First-principles data

| Formula | Symmetry | System | Theory | Remark | Maximum zone-center phonon frequency (no LO-TO splitting) [cm^-1] | expt. |
|---|---|---|---|---|---|---|
| monoclinic CsGaSe2 | C2/c, no. 15 | at a pressure of 1.5 GPa | r2SCAN meta-GGA | without LO-TO splitting | 294 | - |
| Cu3Al | I4/mmm | - | r2SCAN meta-GGA | without LO-TO splitting | 297 | - |
| monoclinic Y2H2SeS3 | Pm, no. 6 | -1.5% [010] uniaxial strain | r2SCAN+D3(BJ) | without LO-TO splitting | 2642 | - |
| tetragonal Li2CdSnSe4 | I-42m, no. 121 | - | vdW-DF-cx | without LO-TO splitting | 388 | - |
| Zn4NiAu | P4/mmm | on the lattice of Pt4NiAu | MACE-MPA-0 (machine-learned potential) | without LO-TO splitting | 171 | - |
| tetragonal AgZn2InSe4 | I-42m, no. 121 | ε_biax = -4.5% in the (001) plane | r2SCAN meta-GGA | without LO-TO splitting | 230 | - |
| monoclinic CsRbIn2I6 | Cm, no. 8 | - | PET-OMAD-S+D3(BJ) (machine-learned potential) | without LO-TO splitting | 199 | - |
| orthorhombic CdHg2Zn2Se5 | Imm2, no. 44 | - | DFT (PBEsol) | without LO-TO splitting | 210 | - |
| RuAl7 | Cmmm | - | PET-MAD-S 1.6 (machine-learned potential) | without LO-TO splitting | 361 | - |
| cubic Zr4CN3 | Pm-3m, no. 221 | - | MACE-MPA-0 (machine-learned potential) | without LO-TO splitting | 407 | - |
| triclinic NbS2Br2 | P-1, no. 2 | - | HSE06+D3(BJ) | without LO-TO splitting | 620 | - |
| rhombohedral Ga4AlAsSb4 | R3m, no. 160 | - | r2SCAN meta-GGA | without LO-TO splitting | 329 | - |
| NaIrS2 | P63/mmc | - | PET-OMAD-S (machine-learned potential) | without LO-TO splitting | 349 | - |
| cubic NbAl | Fd-3m, no. 227 | using the WAl cell parameters | SevenNet-0 (machine-learned potential) | without LO-TO splitting | 296 | - |
| monoclinic CuAgB2S2Se2 | C2, no. 5 | +1.6% (010) biaxial strain, out-of-plane dimension fixed | DFT (PBEsol) | without LO-TO splitting | 623 | - |
| trigonal Hf3Pt2SSe9 | P3m1, no. 156 | +1% uniaxial deformation along [1-100], cell otherwise fixed | r2SCAN+rVV10 | without LO-TO splitting | 303 | - |
| orthorhombic CdZn3S4 | Pmm2, no. 25 | - | DFT (PBEsol) | without LO-TO splitting | 332 | - |
| In2Ga4PAs5 | P3m1 | - | r2SCAN meta-GGA | without LO-TO splitting | 360 | - |
| tetragonal Sc3Cu2Zn | P4/mmm, no. 123 | +0.5% [110] uniaxial strain | DFT (PBEsol) | without LO-TO splitting | 238 | - |
| trigonal AcHgO6I | P312, no. 149 | ε_biax = +3% in the (0001) plane | r2SCAN meta-GGA | without LO-TO splitting | 688 | - |
| tetragonal Rh3Si | P4/mmm, no. 123 | - | MACE-MPA-0 (machine-learned potential) | without LO-TO splitting | 320 | - |
| magnesium metasilicate post-perovskite | Cmcm, no. 63 | +2% [010] uniaxial strain | DFT (PBEsol) | without LO-TO splitting | 802 | unstrained MgSiO3 (R-3): highest zone-centre phonon = 802 cm⁻¹ (powder, 293 K, Raman spectroscopy) |
| tetragonal Al3NP2 | P-4m2, no. 115 | +3% [001] uniaxial strain | DFT (PBEsol) | without LO-TO splitting | 580 | - |
| Pb4STe3 | C2/m | -0.75% uniaxial strain along [010] | DFT (PBEsol) | without LO-TO splitting | 160 | - |